Calculated properties

formula  symmetry  case  experiment  functional  remark  result
TlAs  -  (110)-cut slab, around 9 Å in thickness  -  GGA-PBEsol  -  EA 4.45 eV
galena (lead(II) sulfide)  -  (110) face, slab thickness = 10.4 Å  -  r2SCAN+rVV10  -  E_surf 0.67 J/m^2
TiW5 (010) surface  Cmmm, #65  slab thickness = 20.2 Å  -  GGA-PBE  -  density of states N(E) averaged over approximately E_F ± 0.2 eV 0.591 states/eV per atom
Sn3S4Se2  -  neutral Se_S center (site 3 of 4) in a sheet, periodic cell with 27 atoms  -  GGA-PBEsol  doubtful  EA 5.12 eV
Al6As2PSb3  Cm  (010) surface, 18.7 Å film  -  HSE  -  calculated lowest direct bandgap 1.614 eV
Na4MgTe2Br2  I4/mmm, #139  -  -  LDA  -  hole effective mass (harmonic mean over directions) 0.505 m_e; highest Γ-point phonon frequency of the simulation cell 282.2 1/cm
KLaTi2O6 (100) surface  I-42m, #121  slab thickness = 10.9 Å  -  GGA-PBE  -  calculated lowest direct bandgap 2.408 eV
wurtzite AlN  P63mc  (10-10) surface, 13.5 Å film  -  GGA-PBE  -  mean distance to the closest neighbouring atom 1.861 angstrom; slab thickness between the outermost nuclei 11.66 angstrom; smallest interatomic separation 1.775 angstrom
Zr2Ga  I4/mcm  neutral O interstitial, 24-atom cell  -  r²SCAN  -  maximum change in position of a host atom 0.108 angstrom
Si5C3Sn2  Cm, #8  -  -  GGA-PBE  -  average distance from Sn to its 4 nearest neighbors 2.911 angstrom
magnesium silicon nitride (MgSiN2)  R-3m, #166  (11-20) face, slab thickness = 4.2 Å  bulk MgSiN2 (wurtzite-type superstructure, orthorhombic, Pna21): band gap 5.6 eV (powder, X-ray absorption and emission spectroscopy)  LDA  -  calculated VBM–CBM gap 0.50 eV
GeSi4  C2, #5  -  Si0.8Ge0.2 (alloy, amorphous): optical gap 1.62 eV (film, hydrogenated (a-Si1-xGex:H), glow discharge)  HSE06@PBE  -  calculated VBM–CBM gap 1.10 eV
AlGaNP  P3m1, #156  -  -  PET-OMAD-S (machine-learned potential)  -  stiffness matrix element C44 45.93 GPa
HfSnS4  P3m1, #156  P_S center (site 3 of 4), 25% P-doped  -  PBEsol0  -  calculated energy gap between occupied and unoccupied states 0.000 eV
RbAgHfTe3 (001) surface  P2_1/m, #11  slab thickness = 10.0 Å  -  LAK  -  ionization energy 5.12 eV
beta-Y2Si2O7  C2/m  -  -  PBEsol0  -  calculated widest band gap in the vicinity of the Fermi level 7.134 eV; calculated energy gap between occupied and unoccupied states 7.134 eV
hafnium disulphide (HfS2)  -  free-standing 2D crystal  -  GGA-PBE  -  ionization energy 6.40 eV
trichromium silicide (Cr3Si)  Fm-3m, #225  (110) face, slab thickness = 4.0 Å  Cr3Si (phase not stated): work function 3.23 eV (1400 K, thermionic emission)  GGA-PBE  doubtful  work function φ 4.59 eV
Hf2ZrS4Te2  -  neutral Zr-on-Hf antisite in a sheet, 36-atom cell  -  GGA-PBE  -  ionization energy 5.52 eV
Li2CaSiO4  I-42m  (100) surface, 5.0 Å film  -  r²SCAN  -  E_surf 1.12 J/m^2
α-tungsten diphosphide  -  -  -  PW91  -  density of states N(E) averaged over approximately E_F ± 0.2 eV 0.269 states/eV per atom
α-BiB3O6  C2  Sn substituting for B (3-fold site), 1 in 12  -  r2SCAN+rVV10  -  net spin magnetic moment per cell 1 μB; maximum atom-resolved spin moment 0.086 μB
InAlO3  R32, #155  N_O center (next to 2 Al and 2 In), 4.17% N-doped  -  GGA-PBEsol  -  net spin magnetic moment per cell 0.999 μB
Hf2RuNi  P4/mmm, #123  -  -  PET-OMat-S (machine-learned potential)  without LO-TO splitting  maximum zone-center phonon frequency (no LO-TO splitting) 179 1/cm
arsenic selenide (As2Se3)  C2/m, #12  free-standing 2D crystal, 1 layer thick  -  HSE06@PBE  -  ionization energy 5.44 eV
HfZrO4  P-4m2  neutral Zr interstitial, under -1% of biaxial strain in the (001) plane, 24-atom cell, from the pure elements  -  rSCAN  doubtful: it includes the strain energy of another functional's geometry  formation energy 4.48 eV
molybdenum mononitride (MoN)  P6_3/mmc, #194  -  -  LAK  -  density of states N(E) averaged over approximately E_F ± 0.4 eV 0.399 states/eV per atom
ScBC  -  (11-20)-cut slab, around 7 Å in thickness  -  GGA-PBEsol  -  length of lattice vector a 5.022 angstrom; lattice parameter b 7.188 angstrom; mean distance to the closest neighbouring atom 1.886 angstrom; thickness between the outermost atoms 6.263 angstrom
Pd3Zn (0001) surface  P6_3/mmc, #194  slab thickness = 6.8 Å  -  GGA-PBE  -  work function φ 4.94 eV
SnSi2C3  P3m1  neutral Sn vacancy (site 2 of 2), 36-atom cell, from the pure elements  -  GGA-PBE  -  formation energy 4.57 eV
Al2PCl  Pmn2_1, #31  -  -  r2SCAN+D3(BJ)  doubtful: it includes the strain energy of another functional's geometry  E_form -0.69 eV per atom
HgZnSeTe  P3m1, #156  -  -  r²SCAN  -  length of lattice vector a 4.339 angstrom; unit-cell edge length c 7.116 angstrom; theoretical density 6.763 g/cm³; mean distance to the closest neighbouring atom 2.562 angstrom; smallest interatomic separation 2.451 angstrom